Calculated properties

With DFT (PBE), we obtain for nitrogen on the oxygen site (N_O) (next to 1 Ta) in Sr4AlTaO8 (C2/m) (6.25% N doping) a lattice parameter along the a axis of 13.32 Å, a cell length b of 3.961 Å, a c of 7.815 Å, a mean nearest-neighbor distance dNN of the dopant site of 2.044 Å and a change in average atomic volume of 0.684 %.
Calculations on gallium on the aluminum site (Ga_Al) in CdInAlO4 (R3m) (1 out of 4) with vdW-DF2 yield a calculated maximum gap around the Fermi energy of 0.864 eV and a calculated gap between the highest occupied and lowest unoccupied levels of 0.864 eV.
With DFT (PBE), we obtain for NbV3O8 (P2/m) a mean V–neighbor distance (6 nearest neighbors) of 1.973 Å.
With HSE06@PBE, we obtain for the (11-20) surface of AlGaP2 (P3m1) (9.7 Å film) an EA of 3.67 eV.
Calculations on sulfur on the nitrogen site (S_N) (site 3 of 6) in HfZr4TiN6 (Cm) (1 out of 18) with DFT (PBEsol) yield a density of states N(E) averaged over approximately EF ± 0.4 eV of 0.313 states/eV per atom.
Calculations on a neutral Nb vacancy (next to 3 C and 3 N) in Nb2WCN2 (P3m1) (24-atom cell) with DFT (PBEsol) yield a density of states N(E) averaged over approximately EF ± 0.4 eV of 0.223 states/eV per atom.
Calculations on a sheet of Sn2GeSe6 with r2SCAN meta-GGA yield an ionization potential (IP) of 6.18 eV.
Calculations on a (100) slab of MgCd4SSe4 (Imm2) (film 6.4 angstroms in thickness) with DFT (PBEsol) yield an EA of 4.09 eV.
With PBE+D3(BJ), we obtain for an isolated sheet of WMoS4 (Cm) (2 ML) (remark: doubtful) an EA of 4.18 eV.
With optB86b-vdW, we obtain for beta-silicon nitride (P63/m) a calculated maximum gap around the Fermi energy of 4.347 eV and a calculated gap between the highest occupied and lowest unoccupied levels of 4.347 eV. Experiment gives Si3N4 (amorphous) a band gap of 5.0 eV (298 K).
With r²SCAN+D3(BJ), we obtain for a sheet of In3GaSe3S (Pm) (2 layers) (remark: doubtful) an ionization potential (IP) of 6.02 eV.
Calculations on the neutral sulfur vacancy (V_S) (site 1 of 2) in Pt3S2Se4 (P3m1) (supercell size: 36 atoms) with rev-vdW-DF2 yield a density of states N(E) averaged over approximately EF ± 0.4 eV of 0.272 states/eV per atom.
With PET-OMat-S (machine-learned potential), we obtain for Pt2Ni3Cu (P2/m) a bulk modulus of 199 GPa.
With DFT (PBE), we obtain for Cu3Al4 (C2/m) a volume of 14.2 Å3/atom.
With DFT (PBE), we obtain for selenium on the antimony site (Se_Sb) in gallium antimonide (25% Se doping) a lattice parameter along the a axis of 6.199 Å, an average distance from the dopant site to its 4 nearest neighbors of 2.656 Å and a change in average atomic volume of -0.748 %.
Calculations on the neutral oxygen vacancy (V_O) (site 2 of 6) in GaAl3O6 (Cm) (supercell size: 30 atoms) with HSE06@PBE yield a calculated maximum gap around the Fermi energy of 3.306 eV and a calculated gap between the highest occupied and lowest unoccupied levels of 3.306 eV. In experiments on GaAl3O6 (alloy, R-3c), the band gap is 7.88 eV (film, XPS energy-loss onset).
With DFT (PBEsol), we obtain for Heusler Co2MnGa (Fm-3m) a density of states N(E) averaged over approximately EF ± 0.4 eV of 0.611 states/eV per atom, a spin polarisation in the vicinity of the Fermi level of 63.62 % and a largest atomic spin magnetic moment of 2.575 μB. In experiments on Co2MnGa (Fm-3m), the ordered moment is 3 μB (L21, for Mn).
Calculations on the (11-20) surface of CuPt-ordered Ga2AsSb (R3m) (8.5 Å film) with DFT (PBE) yield a specific surface energy of 0.43 J/m^2.
Calculations on the (11-20) surface of wurtzite GaAs (P63mc) (10.2 Å film) with PBE+D3(BJ) yield a calculated energy gap of 1.26 eV. Experimentally, bulk GaAs (F-43m) has a band gap of 1.43 eV (bulk).
With DFT-LDA, we obtain for carbon on the nitrogen site (C_N) (next to 3 Cr and 3 W) in VWCrN3 (P3m1) (16.7% C doping) a density of states N(E) averaged over approximately EF ± 0.4 eV of 0.478 states/eV per atom.
With r2SCAN meta-GGA, we obtain for a (11-20) slab of ZnCd2Se2Te (P3m1) (film 4.4 angstroms in thickness) a specific surface energy of 0.29 J/m^2.
With DFT (PBE), we obtain for the neutral copper vacancy (V_Cu) (site 1 of 2) in famatinite Cu3SbS4 (supercell size: 32 atoms) a density of states N(E) averaged over approximately EF ± 0.4 eV of 0.343 states/eV per atom.
With r²SCAN+D3(BJ), we obtain for an isolated sheet of TiMoTe4 (Pmn21) (thickness 1 layer) a density of states N(E) averaged over approximately EF ± 0.2 eV of 0.723 states/eV per atom.
With DFT (PBEsol), we obtain for HfGeSi2O8 (C222) a shear modulus (VRH average) of 72.20 GPa, a Hill-averaged Young's modulus of 194.3 GPa, a highest Γ-point phonon frequency of the simulation cell of 903.2 cm^-1, a mixing enthalpy with respect to I-4m2 HfSiO4 and I-4m2 GeSiO4 of 36.63 meV atom⁻¹, a Poisson's ratio νH in the Hill approximation of 0.345 and a longitudinal wave velocity of the polycrystalline aggregate of 7.269 km s⁻¹.